First-principles data

At the DFT (PBEsol) level, Ta3Ni2Si (Fd-3m) (remark: doubtful: the average over energy may be far from the value at the Fermi level itself, and can even change the other way) shows a DOS within ~0.4 eV of EF of 0.835 states/eV per atom. According to DFT (LDA), CuZnO2 (R3m) has a DOS within ~0.4 eV of EF of 0.664 states/eV per atom. According to optB88-vdW, TiCr2NbO8 (Cmmm) (on the lattice of TiRu2NbO8) has a DOS within ~0.4 eV of EF of 0.260 states/eV per atom, an electron spin polarization in an energy window around EF of 99.68 % and a largest local magnetic moment (spin contribution) of 2.412 Bohr magnetons. At the DFT (LDA) level, Mo6CaS8 (R-3) (remark: doubtful) shows a DOS within ~0.4 eV of EF of 0.441 states/eV per atom. According to DFT (PBE), TaCr5N6 (Cm) (no spin) has a DOS within ~0.4 eV of EF of 0.679 states/eV per atom and an energy difference ΔE relative to the ferromagnetically initialised solution of 4.48 meV per Cr atom. At the RPBE level, Fe3Co2Pd7 (P-4m2) shows a DOS within ~0.4 eV of EF of 0.746 states/eV per atom, an electron spin polarization in an energy window around EF of -57.82 % and a largest local magnetic moment (spin contribution) of 3.224 Bohr magnetons. According to DFT (PBE), MnMo3 (R-3m) has a DOS within ~0.4 eV of EF of 1.063 states/eV per atom and a largest local magnetic moment (spin contribution) of 1.503 Bohr magnetons. At the PBE+D3(BJ) level, Mo2Re2S5Se3 (Pm) (+4.5% shear strain between [010] and [001]) (remark: doubtful: the cells may differ in a second way, such as a distortion that only some of them made, so their differences needn't come from the stated change) shows a DOS within ~0.4 eV of EF of 0.457 states/eV per atom and an E_strained − E_unstrained of 3.207 meV/atom. According to DFT (LDA), Ba3RuTi2O9 (P4/mmm) (remark: doubtful) has a DOS within ~0.4 eV of EF of 0.251 states/eV per atom and a largest local magnetic moment (spin contribution) of 0.002 Bohr magnetons. According to DFT (PBE), Nb3TiO8 (Cmmm) (-3% uniaxial strain along [010]) has a DOS within ~0.4 eV of EF of 0.586 states/eV per atom, an E_strained − E_unstrained of 13.03 meV/atom and a longitudinal stress in uniaxial tension (+) or compression (−) of -11.05 GPa. According to DFT (LDA), Ti5Ge3 (P63/mcm) (-3% biaxial strain in the (11-20) plane) (remark: doubtful: the average over energy may be far from the value at the Fermi level itself, and can even change the other way) has a DOS within ~0.4 eV of EF of 0.674 states/eV per atom. According to DFT (PBE), C14 TaCr2 (at 10 GPa) has a DOS within ~0.4 eV of EF of 0.928 states/eV per atom. At the DFT (PBEsol) level, ordered Hf0.5Zr0.5N (P4/mmm) shows a DOS within ~0.4 eV of EF of 0.310 states/eV per atom. At the rSCAN level, Na2MoO3 (C2/m) shows a DOS within ~0.4 eV of EF of 0.304 states/eV per atom. At the DFT (PBEsol) level, V3PtZn8 (P4/mmm) (remark: not the ground state) shows a DOS within ~0.4 eV of EF of 0.665 states/eV per atom, an electron spin polarization in an energy window around EF of 14.49 % and a largest local magnetic moment (spin contribution) of 1.156 Bohr magnetons. At the DFT (LDA) level, Zr6C5N (P-3m1) shows a DOS within ~0.4 eV of EF of 0.177 states/eV per atom. At the DFT (PBE) level, HfW2TiO8 (P2/m) (+2.4% biaxial strain in the (001) plane, other dimensions held) shows a DOS within ~0.4 eV of EF of 0.589 states/eV per atom. According to TPSS, Ti3Mo3Al2C4 (P-3m1) (at 12 GPa) (remark: doubtful: the average over energy may be far from the value at the Fermi level itself, and can even change the other way) has a DOS within ~0.4 eV of EF of 0.429 states/eV per atom. At the DFT (r2SCAN) level, WMo2N3 (C2/m) (+5.4% shear strain between [100] and [010]) shows a DOS within ~0.4 eV of EF of 0.451 states/eV per atom, an E_strained − E_unstrained of 23.81 meV/atom and a shear stress component of 14.11 GPa. According to DFT (PBE), Cd2Bi2O7 (C2/m) (remark: doubtful) has a DOS within ~0.4 eV of EF of 0.086 states/eV per atom. According to DFT (PBEsol), In (Cmce) has a DOS within ~0.4 eV of EF of 0.302 states/eV per atom and a highest Γ-point phonon frequency of the simulation cell of 157.8 cm-1. At the DFT (PBE) level, NaVO2 (C2/m) shows a DOS within ~0.4 eV of EF of 0.547 states/eV per atom, a highest Γ-point phonon frequency of the simulation cell of 555.0 cm-1 and a largest local magnetic moment (spin contribution) of 1.334 Bohr magnetons. In experiments on it, the ordered moment is 0.98 μB (powder, for V). At the DFT (r2SCAN) level, TiTa5Al6 (P2/m) (at 12 GPa) shows a DOS within ~0.4 eV of EF of 0.418 states/eV per atom. According to DFT (PBE), Ti3V2Ge3 (P63/mcm) (+0.8% uniaxial strain along [0001]) has a DOS within ~0.4 eV of EF of 0.773 states/eV per atom, an E_strained − E_unstrained of 0.875 meV/atom and a longitudinal stress in uniaxial tension (+) or compression (−) of 2.396 GPa. According to DFT (LDA), ZrMo2N3 (P6322) (-1.2% biaxial strain in the (11-20) plane) has a DOS within ~0.4 eV of EF of 0.401 states/eV per atom, an E_strained − E_unstrained of 5.955 meV/atom and a mean in-plane stress σ∥ (positive = tensile) of -7.583 GPa. According to DFT (PBE), ScBa2Au3O7 (Pmmm) (at 8 GPa) has a DOS within ~0.4 eV of EF of 0.141 states/eV per atom. According to rev-vdW-DF2, Sn2WMoSe8 (Imm2) (-1.2% uniaxial strain along [001]) has a DOS within ~0.4 eV of EF of 0.332 states/eV per atom, an E_strained − E_unstrained of 1.123 meV/atom and a longitudinal stress in uniaxial tension (+) or compression (−) of -1.226 GPa. At the DFT (r2SCAN) level, MoCu5 (P6322) (remark: doubtful: the average over energy may be far from the value at the Fermi level itself, and can even change the other way) shows a DOS within ~0.4 eV of EF of 0.704 states/eV per atom. At the DFT (LDA) level, Ta2Cr3NbC6 (Pmmm) (+0.75% uniaxial strain along [010]) shows a DOS within ~0.4 eV of EF of 0.692 states/eV per atom, an electron spin polarization in an energy window around EF of 35.37 % and a largest local magnetic moment (spin contribution) of 1.621 Bohr magnetons. According to DFT (PBE), SrZrRu6Si4 (P6/mmm) has a DOS within ~0.4 eV of EF of 0.840 states/eV per atom. According to DFT (PBE), FeNi2O4 (Fd-3m) (+0.5% biaxial strain in the (001) plane) (remark: doubtful) has a DOS within ~0.4 eV of EF of 0.811 states/eV per atom, an E_strained − E_unstrained of 0.107 meV/atom and a mean in-plane stress σ∥ (positive = tensile) of 0.432 GPa. According to DFT (PBE), ordered CuS0.5Se0.5 (P3m1) (at 20 GPa) has a DOS within ~0.4 eV of EF of 0.290 states/eV per atom.